- Rb2SmSc2SbO8 in P-1: r²SCAN+rVV10 shear modulus 31.7 GPa, E 82.1 GPa
- monoclinic Ag2FeO4Zn in No. 10: r2SCAN meta-GGA magnetic moment per atom 0.25 Bohr magnetons per atom
- orthorhombic Ag3LiO2 in No. 72: HSE06 hybrid DFT calculated electronic band gap 1.84 eV
- orthorhombic B2Co3Mn3 in No. 38: r2SCAN meta-GGA magnetic moment per atom 1.70 Bohr magnetons per atom
- rhombohedral Na3RhTe6 in No. 167: r²SCAN+rVV10 density ρ 5.40 g/cc, decomposition energy (negative if stable) 111 meV per atom, cohesive energy per atom 2.98 eV atom⁻¹
- tetragonal AlMn2Rh4Si in No. 123: r2SCAN meta-GGA density ρ 8.99 g/cc, decomposition energy (negative if stable) -27 meV per atom, cohesive energy per atom 5.39 eV atom⁻¹, density of states at the Fermi energy 0.14 per eV per atom
- orthorhombic CsS4Tl2V in No. 40: DFT (PBE) magnetic moment per atom 0.00 Bohr magnetons per atom
- Li2MgTh2N4 in R-3m: HSE06+D3 mean atomic volume 13.1 Å3/atom
- LuHfNbO6 in Cc: HSE06 hybrid DFT magnetic moment per atom 0.00 Bohr magnetons per atom
- orthorhombic Co2MnO4 in No. 74: r²SCAN+U density ρ 5.56 g/cc
- monoclinic F4Lu2NNa in No. 15: r2SCAN meta-GGA mean atomic volume 14.3 Å3/atom
- tetragonal CsO24W8 in No. 115: r2SCAN meta-GGA calculated electronic band gap 0.00 eV
- monoclinic Cu2S3Sn: HSEsol calculated electronic band gap 0.75 eV
- orthorhombic B2CsF7 in No. 42: DFT (PBE) mean atomic volume 17.7 Å3/atom
- tetragonal N2SrZn2 in No. 141: r²SCANh mean atomic volume 16.2 Å3/atom
- tetragonal ordered Ta0.5Nb0.5N in No. 82: r2SCAN meta-GGA density ρ 11.73 g/cc, decomposition energy (negative if stable) 235 meV per atom, cohesive energy per atom 7.10 eV atom⁻¹, density of states at the Fermi energy 0.37 per eV per atom
- orthorhombic BiCs2F3O in No. 26: HSE06 hybrid DFT calculated electronic band gap 3.85 eV
- tetragonal BaHgSr in No. 107: r2SCAN meta-GGA density ρ 5.60 g/cc, cohesive energy per atom 1.85 eV atom⁻¹
- cubic AsKNa2 in No. 225: r2SCAN meta-GGA magnetic moment per atom 0.00 Bohr magnetons per atom
- tetragonal CsKLaNbO5 in No. 129: r2SCAN meta-GGA density ρ 5.01 g/cc, decomposition energy (negative if stable) -10 meV per atom, cohesive energy per atom 5.80 eV atom⁻¹
- Ba3Zr4SnO12 in R3m: r2SCAN meta-GGA density ρ 6.06 g/cc, decomposition energy (negative if stable) 66 meV per atom, cohesive energy per atom 6.65 eV atom⁻¹
- monoclinic CsSbSe2 in No. 15: optB86b-vdW magnetic moment per atom 0.00 Bohr magnetons per atom
- tetragonal As2CuO4 in No. 135: r²SCAN+rVV10 (remark: the magnetic order is undecided) magnetic moment per atom 0.14 Bohr magnetons per atom; vs measured: net moment = 0.15 μB/atom (at 1.85 K, by SQUID magnetometry, on randomly oriented crystals)
- beta-NaSn: r2SCAN meta-GGA density ρ 3.96 g/cc, decomposition energy (negative if stable) -17 meV per atom, cohesive energy per atom 2.43 eV atom⁻¹